Simulation summary

α-NbPd3 (ε_biax = +3% in the (110) plane, all other strains zero) was studied in PBEsol+DMFT, where its largest local d moment surviving at long times in the paramagnet equals 0.207 Bohr magnetons, its largest instantaneous d-shell moment m_inst equals 1.792 Bohr magnetons and its quasiparticle mass enhancement factor m*/mb equals 1.168.
Within DD-PBE0, C4H4I2HgN2 in C2/c, #15 is found to have a computed VBM–CBM gap of 3.6 eV.
Within HLE17, BaYb2NiO5 in Immm, #71 (ε_[001] = +0.75%, uniaxial) (remark: 4f levels left out) is found to have a computed VBM–CBM gap of 1.1 eV.
Y2SSe2 in C2/m, #12 was studied in AM05, where its ΔEf equals -2.0 eV atom⁻¹.
Within DFT (LDA), Sc2InS in P63/mmc is found to have a V/N of 20 Å3/atom.
Within DFT (PBEsol), MgHfBi in P4/nmm, #129 (remark: without LO-TO splitting) is found to have a highest-frequency Γ mode without LO–TO splitting of 230 1/cm.
Within SevenNet-0 (machine-learned potential), Pb2Mg3S4Se in R3m, #160 is found to have a ΔEf of -1.0 eV atom⁻¹.
LuTaO4 in Cmc2_1, #36 was studied in SevenNet-l3i5 (machine-learned potential), where its incompressibility equals 114 GPa.
Within DFT (r2SCAN), NbCrF6 in P4/mmm (on the lattice of NbMoF6) is found to have a mean density of states in a window of roughly ±0.2 eV centred on EF of 0.423 states/eV per atom, a spin polarisation near the Fermi level of 17.44 % and a maximum spin magnetic moment on a single atom of 3.585 Bohr magnetons.
Within LAK, Fe2Pd3Ni3 in Pm (-0.75% biaxial strain in the (001) plane) is found to have a mean density of states in a window of roughly ±0.2 eV centred on EF of 0.642 states/eV per atom, a spin polarisation near the Fermi level of -62.60 % and a maximum spin magnetic moment on a single atom of 3.060 Bohr magnetons.
Within MACE-MPA-0 (machine-learned potential), Pt4NiCd in P4/mmm, #123 is found to have a lowest zone-center optical phonon frequency (negative if imaginary) of 53.03 1/cm.
Pd7Sn3 in C2/m, #12 (ε_biax = +3% in the (001) plane, all other strains zero) was studied in HSE03, where its mean density of states in a window of roughly ±0.2 eV centred on EF equals 0.368 states/eV per atom, its strain-induced change in total energy equals 27.50 meV/atom and its half-trace of the in-plane stress tensor (compression negative) equals 8.059 GPa.
Within GFN1-xTB (tight binding), ordered GaAs0.75Sb0.25 in P-4m2, #115 (same cell size and shape as In4As3Sb) is found to have a C44 of 22.70 GPa, an isotropic Poisson ratio (VRH) of 0.179, a longitudinal acoustic velocity (polycrystalline average) of 3.391 km/s, a polycrystalline transverse sound velocity of 2.120 km/s and a ΘD (elastic) of 224.4 K.
WMoIrCu in Pmm2, #25 (ε_[010] = +2%, uniaxial) was studied in DFT (PBEsol), where its computed VBM–CBM gap equals 0.0 eV.
Within DFT (r2SCAN), ErCr2Ga2 in I4/mmm, #139 is found to have a mean density of states in a window of roughly ±0.2 eV centred on EF of 1.362 states/eV per atom, a spin polarisation near the Fermi level of -62.63 % and a maximum spin magnetic moment on a single atom of 3.259 Bohr magnetons.
Within r2SCAN+rVV10, RuCo3Ni3 in R3m (remark: doubtful: it includes the strain energy of another functional's geometry) is found to have a ΔEf of 0.1 eV atom⁻¹.
Ga4AlN2As3 in R3m, #160 ([1-100] axis strained by +2%, remaining dimensions unchanged) was studied in DFT (r2SCAN), where its computed VBM–CBM gap equals 0.0 eV.
4H-Ge in P63/mmc (+3% uniaxial strain along [0001]) was studied in SOGGA, where its V/N equals 23 Å3/atom. In experiments on unstrained Ge (Fd-3m), the volume is 22.63 Å³/atom (diffraction).
Sc3Zr2Co2 in C2/m was studied in PBEsol+DMFT, where its largest local d moment surviving at long times in the paramagnet equals 0.088 Bohr magnetons, its largest instantaneous d-shell moment m_inst equals 1.411 Bohr magnetons and its quasiparticle mass enhancement factor m*/mb equals 1.057.
Within hybrid DFT (HSE06), BaSrMgS2I2 in I4mm, #107 is found to have a cell length a of 4.957 Å, a length of lattice vector c of 17.55 Å, a mass per unit volume of 4.369 g cm⁻³ and an avg. NN distance rNN of 2.873 Å.
Ge4S3Te in Amm2 was studied in hybrid DFT (HSE06), where its computed smallest direct gap equals 0.565 eV.
Co2Cu3In5 in P3m1, #156 (at 12 GPa) was studied in PBEsol+DMFT, where its largest local d moment surviving at long times in the paramagnet equals 0.599 Bohr magnetons, its largest instantaneous d-shell moment m_inst equals 1.517 Bohr magnetons and its quasiparticle mass enhancement factor m*/mb equals 1.937.
Within DFT (PBEsol), MoGeO4 in I4_1md, #109 is found to have a V/N of 10 Å3/atom.
RbAlAsH in P6_3mc, #186 was studied in DFT (r2SCAN), where its ΔEf equals -0.6 eV atom⁻¹.